Experiment gives CrLiO2 (R-3m) a volume of 8.76 Å³/atom (diffraction). When O3-CrLiO2 is calculated with hybrid DFT (HSE06), the cell volume per atom is 8.8 Å³ per atom.